Calculated properties

- Pt5InAl [P4/mmm]: r2SCAN meta-GGA volume per atom 16.3 Å3/atom
- rocksalt calcium sulfide: DFT-LDA (remark: without LO-TO splitting) highest Γ-point phonon frequency 243 cm^-1; vs measured: highest zone-centre phonon 229 cm⁻¹ (single crystal, infrared reflection)
- orthorhombic Hf2SrBaO6 [Imm2], sheared by +1.12% between the [100] and [010] axes: MS2 calculated direct band gap 4.093 eV
- TaNbO5 [I4mm]: r2SCAN meta-GGA (remark: doubtful: it includes the strain energy of another functional's geometry) E_f -2.76 eV/atom
- cubic SnAuLi2 [F-43m], at p = 5 GPa: r2SCAN meta-GGA cell parameter a 6.338 Å, ρ 8.596 g cm⁻³, ⟨d_NN⟩ 2.745 Å, mean distance d_avg of the 8 nearest atoms from the Sn site 2.745 Å; vs measured: SnAuLi2 (F-43m) at ambient pressure: a = 6.438 Å (diffraction)
- tetragonal TaAlPb2O6 [P4/mmm]: GGA-PBEsol (remark: doubtful) m_e* 0.41 m0
- orthorhombic NiFeB2 [Amm2]: PET-OMat-S (machine-learned potential) volume per atom 8.0 Å3/atom
- NbOS, ultrathin sheet, isotropic in-plane strain of +1.2%: GGA-PBE DOS near E_F (about ±0.2 eV) 1.206 states/eV per atom, E_strain 4.783 meV/atom, average in-plane stress (tensile positive) 2.279 N/m
- orthorhombic ZrTiPb2O6 [Pmm2]: DFT-LDA E_f -2.71 eV/atom
- antiperovskite AlTi3N, at p = 3 GPa: GGA-PBEsol cell parameter a 4.064 Å, ρ 4.566 g cm⁻³, ⟨d_NN⟩ 2.201 Å, distance from aluminum to the closest atom in its first coordination shell 2.874 Å, longest Al–X distance (X = first-shell neighbor) 2.874 Å, relative change in volume ΔV/V_0 -1.657 %; vs measured: AlTi3N (cubic, Pm-3m) at ambient pressure: a = 4.112 Å
- fcc thorium, face-centered cubic starting structure: r2SCAN meta-GGA cell parameter a 5.060 Å, ρ 11.90 g cm⁻³, ⟨d_NN⟩ 3.578 Å, d_min(Th–any atom) 3.578 Å; vs measured: a = 5.08 Å (fcc), density 11.73 g/cm³ (298 K, from structural data)
- tetragonal Zn4CdS5 [I-4m2]: MACE-MPA-0 (machine-learned potential) bulk modulus K 66 GPa
- Pb3SeTe2 [P-6m2]: GGA-PBE elastic stiffness constant C44 25.68 GPa
- tetragonal NbTaK2O6 [P4/mmm], sheared by +3.6% between the [001] and [100] axes: DFT-LDA E_strain 4.905 meV/atom, stress in shear 3.555 GPa
- tetragonal Pd3YGe [P4mm], (001)-plane biaxial strain: +2%: GGA-PBEsol DOS near E_F (about ±0.2 eV) 0.550 states/eV per atom, E_strain 5.772 meV/atom, mean in-plane stress (negative in compression) 2.416 GPa
- B2 GaCo [Pm-3m], uniaxial strain ε = -1.6% along [111]: GGA-PBEsol volume per atom 11.5 Å3/atom; vs measured: unstrained GaCo (Pm-3m): volume 11.92 Å³/atom (diffraction)